AlSe3Y in Pm / HSE06, with r²SCAN's spin-orbit correction / calculated band gap in the cell: 2.37 eV
GeO3Ti in R-3 / HSE06, with r²SCAN's spin-orbit correction / calculated band gap in the cell: 1.93 eV
AsRhSb in P21/c / HSE06, with r²SCAN's spin-orbit correction / calculated band gap in the cell: 0.55 eV [experimental value: band gap 0.4 eV (ceramic, 300 to 500 K, thermal gap, approximate, resistivity vs temperature)]
Mg2Cd2Te3Se in C2 / HSE06, with r²SCAN's spin-orbit correction / calculated band gap in the cell: 2.12 eV
AsCuGa2S2 in I-4m2 / HSE06, with r²SCAN's spin-orbit correction / calculated band gap in the cell: 1.20 eV
ZnIn2SnO6 in R3, light: lamp, lifetime: 1, gap: HSE06, bands: semilocal / HSE06, with r²SCAN's spin-orbit correction / calculated band gap in the cell: 3.00 eV
Bi2IInSe4 in C2/m, light: 638, lifetime: 1, gap: HSE06, bands: semilocal, shift: -0.088 / HSE06, with r²SCAN's spin-orbit correction and a shift set by hand (remark: with an input set by hand) / calculated band gap in the cell: 1.25 eV
orthorhombic antimony(III) selenide / HSE06, with r²SCAN's spin-orbit correction / calculated band gap in the cell: 1.32 eV [experimental value: band gap 1.2 eV (300 K)]
Se2Te in C2, light: 520, lifetime: 1, gap: G0W0, bands: semilocal / G₀W₀@r²SCAN, with r²SCAN's spin-orbit correction / calculated band gap in the cell: 1.09 eV
stannite Cu2SiTe4Zn / HSE06, with r²SCAN's spin-orbit correction / calculated band gap in the cell: 0.86 eV [experimental value: band gap 1.47 eV (stannite, 300 K, direct)]
chalcopyrite copper gallium selenide / HSE06, with r²SCAN's spin-orbit correction / calculated band gap in the cell: 1.34 eV [experimental value: band gap 1.7 eV (experimental value quoted from Samanta)]
Bi2S6Sr5Te2 in P-3m1 / HSE06, with r²SCAN's spin-orbit correction / calculated band gap in the cell: 0.69 eV
Ba5Bi2S6Te2 in P-3m1 / HSE06, with r²SCAN's spin-orbit correction / calculated band gap in the cell: 0.39 eV
chalcopyrite-type BeP2Si, light: lamp, lifetime: 1, gap: HSE06, bands: semilocal / HSE06, without spin-orbit coupling / calculated band gap in the cell: 1.87 eV
AgBa2F2InP2 in P-4m2, light: 1069, lifetime: 1, gap: HSE06, bands: semilocal / HSE06, with r²SCAN's spin-orbit correction / calculated band gap in the cell: 1.01 eV
BiNa3O4 in P2/c / HSE06, with r²SCAN's spin-orbit correction / calculated band gap in the cell: 2.61 eV [experimental value: band gap 2.61 eV (monoclinic, powder)]
15R-zinc(II) sulfide in R3m / HSE06, without spin-orbit coupling / calculated band gap in the cell: 3.51 eV [experimental value: ZnS (phase not stated): band gap 3.54 eV (bulk)]
AlGeTe in R-3m / HSE06, with r²SCAN's spin-orbit correction / calculated band gap in the cell: 1.21 eV
AsScTe in Pnma / HSE06, with r²SCAN's spin-orbit correction / calculated band gap in the cell: 0.47 eV
As3Ca3Ga in Pnma / HSE06, with r²SCAN's spin-orbit correction / calculated band gap in the cell: 0.94 eV
o-silicon monophosphide / HSE06, without spin-orbit coupling / calculated band gap in the cell: 1.87 eV [experimental value: band gap 1.71 eV]
CdZnTe2 in I-42d / HSE06, with r²SCAN's spin-orbit correction / calculated band gap in the cell: 1.55 eV
zincblende magnesium telluride / HSE06, with r²SCAN's spin-orbit correction / calculated band gap in the cell: 3.07 eV [experimental value: band gap 3.5 eV (quoted in the Experimental column of Table 1)]
GePtTe in P213 / HSE06, with r²SCAN's spin-orbit correction / calculated band gap in the cell: 0.51 eV
HgLiRbS2 in I-4m2, light: 450, lifetime: 1, gap: G0W0, bands: semilocal / G₀W₀@r²SCAN, with r²SCAN's spin-orbit correction / calculated band gap in the cell: 2.49 eV
Ag2CdGeTe4 in I-4, light: sun, lifetime: 1, gap: HSE06, bands: hse06 / HSE06, with r²SCAN's spin-orbit correction / calculated band gap in the cell: 0.60 eV
Al4InSb5 in I-4, light: sun, lifetime: 1, gap: HSE06, bands: semilocal / HSE06, with r²SCAN's spin-orbit correction / calculated band gap in the cell: 1.53 eV
In2PSb in I-42d / HSE06, with r²SCAN's spin-orbit correction / calculated band gap in the cell: 0.66 eV
Sb4SiS8 in F-43m / HSE06, with r²SCAN's spin-orbit correction / calculated band gap in the cell: 1.53 eV
Cd2Hg2MgTe5 in I-4m2 / HSE06, with r²SCAN's spin-orbit correction / calculated band gap in the cell: 0.81 eV
AgGaMgSe3 in Cm / HSE06, with r²SCAN's spin-orbit correction / calculated band gap in the cell: 1.30 eV
Ba2Se4Si in P21/m / HSE06, with r²SCAN's spin-orbit correction / calculated band gap in the cell: 3.20 eV